Calculated properties

Formula; Symmetry; Case; Method; Remark; Result; lab value
4H-SnS2; P63mc; -; PBE+D3; -; "shear modulus (VRH average) 22.73 GPa; modulus of elasticity (Hill average) 56.35 GPa; relative energy vs. the Fd3̄m polymorph -6.08 meV/atom"; -
CdSeTe₂Zn₂; P3m1; -; PBE; -; "shear modulus (VRH average) 18.09 GPa; modulus of elasticity (Hill average) 47.50 GPa; c11 67.57 GPa; c12 29.02 GPa; c13 26.76 GPa"; -
CoMn; Pm3̄m; -; PET-OMat-S (machine-learned potential); -; "shear modulus (VRH average) 96.32 GPa; modulus of elasticity (Hill average) 242.2 GPa; c11 264.1 GPa; c12 117.3 GPa; c44 115.5 GPa; Voigt-Reuss-Hill Poisson ratio ν_VRH 0.257"; -
MgMoO₆Pb₂; Fm3̄m; -; MACE-MPA-0 (machine-learned potential); -; "shear modulus (VRH average) 57.56 GPa; modulus of elasticity (Hill average) 150.7 GPa; relative energy vs. the I4/m polymorph 11.84 meV/atom; Voigt-Reuss-Hill Poisson ratio ν_VRH 0.309; polycrystalline longitudinal sound velocity 5.095 km s⁻¹; v_t (polycrystal) 2.678 km s⁻¹"; -
WMo2N3; P63/mmc; -; PET-OMat-S (machine-learned potential); -; "shear modulus (VRH average) 219.2 GPa; modulus of elasticity (Hill average) 543.6 GPa; energy relative to the ordered P3̄m1 structure -0.056 meV/atom"; -
HfO₆Sr₂Ta; C2/m; -; MACE-MPA-0 (machine-learned potential); -; "shear modulus (VRH average) 48.04 GPa; modulus of elasticity (Hill average) 130.8 GPa; Voigt-Reuss-Hill Poisson ratio ν_VRH 0.361; polycrystalline longitudinal sound velocity 5.373 km s⁻¹; v_t (polycrystal) 2.502 km s⁻¹; Debye temperature derived from elastic moduli 351.0 K"; -
GeSi₅Sn₂; Cmm2; -; GFN1-xTB (tight binding); -; "shear modulus (VRH average) 31.67 GPa; modulus of elasticity (Hill average) 82.67 GPa; Voigt-Reuss-Hill Poisson ratio ν_VRH 0.305; Vickers hardness H_V from an empirical formula 4.782 GPa; polycrystalline longitudinal sound velocity 5.341 km s⁻¹; v_t (polycrystal) 2.829 km s⁻¹"; -
Ag₂CuNi₃Sn₂; Pmm2; -; MACE-MPA-0 (machine-learned potential); doubtful: it relaxed to a cell whose proportions differ from the given one's by over 8%; "shear modulus (VRH average) 26.11 GPa; modulus of elasticity (Hill average) 72.28 GPa; Voigt-Reuss-Hill Poisson ratio ν_VRH 0.384; polycrystalline longitudinal sound velocity 3.830 km s⁻¹; v_t (polycrystal) 1.661 km s⁻¹; Debye temperature derived from elastic moduli 225.5 K"; -
PbCdTe2; C2/m; -; MACE-MPA-0 (machine-learned potential); -; "shear modulus (VRH average) 17.58 GPa; modulus of elasticity (Hill average) 45.82 GPa"; -
B₂FePd; Amm2; -; SevenNet-0 (machine-learned potential); doubtful: it relaxed to a cell whose proportions differ from the given one's by over 8%; "shear modulus (VRH average) 36.48 GPa; modulus of elasticity (Hill average) 103.3 GPa; Voigt-Reuss-Hill Poisson ratio ν_VRH 0.416; polycrystalline longitudinal sound velocity 5.574 km s⁻¹; v_t (polycrystal) 2.108 km s⁻¹; Debye temperature derived from elastic moduli 338.6 K"; -
LiMg₂; P6̄m2; -; PET-OMat-S (machine-learned potential); -; "shear modulus (VRH average) 15.75 GPa; modulus of elasticity (Hill average) 39.53 GPa; relative energy vs. the P3̄m1 polymorph -11.08 meV/atom"; -
Ge₃SnZr₄; P3m1; -; PET-MAD-S 1.6 (machine-learned potential); -; "shear modulus (VRH average) 14.86 GPa; modulus of elasticity (Hill average) 42.38 GPa; c11 99.90 GPa; c12 98.19 GPa; c13 73.47 GPa; c33 182.7 GPa"; -
AlGaInP₃; P3m1; -; GFN1-xTB (tight binding); -; "shear modulus (VRH average) 32.38 GPa; modulus of elasticity (Hill average) 84.35 GPa; c11 117.3 GPa; c12 50.69 GPa; c13 42.22 GPa; c33 136.8 GPa"; -
rock-salt HgTe; Fm-3m; started as rocksalt; PET-OMat-S (machine-learned potential); -; "shear modulus (VRH average) 18.84 GPa; modulus of elasticity (Hill average) 50.38 GPa; relative energy vs. the P3221 polymorph 117.7 meV/atom; Voigt-Reuss-Hill Poisson ratio ν_VRH 0.337; polycrystalline longitudinal sound velocity 2.859 km s⁻¹; v_t (polycrystal) 1.418 km s⁻¹"; HgTe (F-43m): shear modulus = 14.7 GPa, Young's modulus = 39.4 GPa (290 K, Hill average from single-crystal stiffnesses), Poisson's ratio = 0.344 (isotropic average of measured elastic constants), longitudinal speed of sound = 2.76 km/s (298 K)
face-centered cubic platinum; -; -; EAM (force field); -; "shear modulus (VRH average) 62.13 GPa; modulus of elasticity (Hill average) 173.6 GPa; c11 341.8 GPa; c12 250.0 GPa; c44 76.08 GPa"; shear modulus = 60.8 GPa (fcc (A1)), Young's modulus = 168 GPa (293 K), C11 = 347 GPa (fcc), C12 = 250.7 GPa (single crystal, 300 K), C44 = 76.5 GPa (fcc)
rutile tin(IV) oxide; -; -; r2SCAN; -; "shear modulus (VRH average) 98.18 GPa; modulus of elasticity (Hill average) 254.4 GPa"; shear modulus = 101.7 GPa, Young's modulus = 262 GPa (single crystal, Voigt-Reuss-Hill average of ultrasonic elastic constants)
BiMnSn; Fmmm; -; MACE-MPA-0 (machine-learned potential); -; "shear modulus (VRH average) 32.10 GPa; modulus of elasticity (Hill average) 79.97 GPa; Voigt-Reuss-Hill Poisson ratio ν_VRH 0.246; polycrystalline longitudinal sound velocity 3.169 km s⁻¹; v_t (polycrystal) 1.840 km s⁻¹; Debye temperature derived from elastic moduli 215.8 K"; -
GeMo₃Ta₃Zn; R3; -; PET-OMAD-S (machine-learned potential); -; "shear modulus (VRH average) 93.13 GPa; modulus of elasticity (Hill average) 242.5 GPa; c11 323.8 GPa; c12 138.7 GPa; c13 150.7 GPa; c33 309.9 GPa"; -
MnCo2Ni; Pmma; -; PET-OMat-S (machine-learned potential); -; "shear modulus (VRH average) 92.50 GPa; modulus of elasticity (Hill average) 209.5 GPa"; -
AsGaP₂Sb₂; Cm; -; PET-OMat-S (machine-learned potential); -; "shear modulus (VRH average) 10.82 GPa; modulus of elasticity (Hill average) 27.26 GPa; Voigt-Reuss-Hill Poisson ratio ν_VRH 0.260; polycrystalline longitudinal sound velocity 2.793 km s⁻¹; v_t (polycrystal) 1.591 km s⁻¹; Debye temperature derived from elastic moduli 171.1 K"; -
Cs₃Sr; Pm3̄m; lattice fixed to that of Rb₃Sr; MACE-MPA-0 (machine-learned potential); -; "shear modulus (VRH average) 1.97 GPa; modulus of elasticity (Hill average) 4.90 GPa; c11 4.72 GPa; c12 2.43 GPa; c44 2.83 GPa; Voigt-Reuss-Hill Poisson ratio ν_VRH 0.244"; -
Sb₄SeTe₅; R3̄m; -; PBE+D3(BJ); -; "shear modulus (VRH average) 25.90 GPa; modulus of elasticity (Hill average) 63.94 GPa; c11 84.25 GPa; c12 19.91 GPa; c13 27.21 GPa; c33 50.96 GPa"; -
HfNW; Cm; -; PET-MAD-S 1.6 (machine-learned potential); -; "shear modulus (VRH average) 118.0 GPa; modulus of elasticity (Hill average) 308.0 GPa"; -
GaIn₂Sb₃; I4̄m2; -; MACE-MPA-0 (machine-learned potential); -; "shear modulus (VRH average) 19.83 GPa; modulus of elasticity (Hill average) 51.67 GPa; c11 76.18 GPa; c12 17.97 GPa; c13 36.16 GPa; c33 60.38 GPa"; -
AlAs₄Ga₆Sb₃; R3m; -; PET-OMat-S (machine-learned potential); -; "shear modulus (VRH average) 32.25 GPa; modulus of elasticity (Hill average) 80.17 GPa; c11 99.04 GPa; c12 30.90 GPa; c13 24.75 GPa; c33 109.3 GPa"; -
S₆SeZn₇; Imm2; -; MACE-MPA-0 (machine-learned potential); -; "shear modulus (VRH average) 30.45 GPa; modulus of elasticity (Hill average) 79.59 GPa; Voigt-Reuss-Hill Poisson ratio ν_VRH 0.307; polycrystalline longitudinal sound velocity 5.112 km s⁻¹; v_t (polycrystal) 2.699 km s⁻¹; Debye temperature derived from elastic moduli 327.2 K"; -
HgZnSeTe; P3m1; -; PET-MAD-S 1.6 (machine-learned potential); -; "shear modulus (VRH average) 19.22 GPa; modulus of elasticity (Hill average) 50.75 GPa; c11 72.12 GPa; c12 35.89 GPa; c13 28.44 GPa; c33 95.47 GPa"; -
rock-salt ZrC; Fm-3m; -; MACE-MPA-0 (machine-learned potential); -; "shear modulus (VRH average) 187.9 GPa; modulus of elasticity (Hill average) 459.7 GPa; c11 528.4 GPa; c12 151.7 GPa; c44 187.5 GPa"; shear modulus = 170 GPa (single crystal), Young's modulus = 407 GPa (cubic, 293 K, polycrystal average from single-crystal data), C11 = 472 GPa (rock salt, single crystal), C12 = 100 GPa (rock salt (B1)), C44 = 160 GPa (roughly, at room temperature, from phonon dispersion curves)
Sb₂Sc₂SeTe₅; Cm; -; PET-OMAD-S (machine-learned potential); -; "shear modulus (VRH average) 16.44 GPa; modulus of elasticity (Hill average) 40.23 GPa"; -
CNNbV; P3m1; -; PET-OMat-S (machine-learned potential); -; "shear modulus (VRH average) 129.2 GPa; modulus of elasticity (Hill average) 337.7 GPa; c11 496.5 GPa; c12 181.5 GPa; c13 180.9 GPa; c33 541.2 GPa"; -
diamond (carbon); -; -; RPBE; -; "shear modulus (VRH average) 505.3 GPa; modulus of elasticity (Hill average) 1080 GPa; c44 550.1 GPa; v_t (polycrystal) 12.16 km s⁻¹; Debye temperature derived from elastic moduli 2192 K"; shear modulus = 535.7 GPa (diamond, 298 K, isotropic average), Young's modulus = 1141 GPa (diamond, indenter tip), C44 = 576 GPa (cubic, single crystal), transverse speed of sound = 12.304 km/s (cubic, 0 K), Debye temperature = 1860 K (diamond, approximate)
H₃LiNbO; P1̄; -; SevenNet-l3i5 (machine-learned potential); -; "shear modulus (VRH average) 23.10 GPa; modulus of elasticity (Hill average) 61.46 GPa"; -